{"formula": "pyrochlore Y2Ti2O7", "sg": "Fd-3m", "case": "compare: structure", "xc": "RPBE", "volume calculated with the RPBE functional [Å^3/atom]": 12.20, "formation energy computed using the RPBE functional [eV/atom]": -3.143, "expt.": "volume 11.70 Å³/atom (293 K, diffraction), formation enthalpy -3870 kJ/mol (powder, 298.15 K, oxide melt solution calorimetry)"}
{"formula": "RhSm", "sg": "Pm-3m, #221", "xc": "PBE", "remark": "4f moments left out", "magnetization M [μB per atom]": 0.0}
{"formula": "RhSbSe3", "sg": "Pnma, #62", "xc": "r2SCAN+rVV10", "ρ [g/cm³]": 6.81, "energy relative to the most stable decomposition products [meV per atom]": 20, "cohesive energy of the solid [eV/atom]": 3.78}
{"formula": "Pt3Ir3Na2B4", "sg": "P6/mmm, #191", "xc": "r2SCAN", "shear elastic modulus [GPa]": 80, "E-modulus [GPa]": 214}
{"formula": "CuSr2Si2O7", "sg": "P-421m, #113", "xc": "r2SCAN", "formation enthalpy [eV/atom]": -2.8}
{"formula": "CdTe", "xc": "HSEsol", "formation enthalpy [eV/atom]": -0.5, "expt.": "formation enthalpy -0.5208 eV/atom (zincblende, 298.15 K)"}
{"formula": "Os2SrO7", "sg": "Cmcm, #63", "xc": "r2SCAN", "magnetization M [μB per atom]": 0.0}
{"formula": "CaHfB2O6", "sg": "Pmn21, #31", "xc": "PBE", "computed bandgap [eV]": 3.9}
{"formula": "Fe4CaBaO8", "sg": "P-31m, #162", "xc": "r2SCAN+U", "computed E_g^dir [eV]": 3.65}
{"formula": "LaTeI", "sg": "Pnma, #62", "xc": "HSE06", "computed bandgap [eV]": 2.2}
{"formula": "ZrCuKS3", "sg": "Cmcm, #63", "xc": "r2SCAN", "shear elastic modulus [GPa]": 28, "E-modulus [GPa]": 69}
{"formula": "Na3Au2O4F", "sg": "C2/m", "xc": "r2SCAN", "mean atomic volume [Å^3/atom]": 13}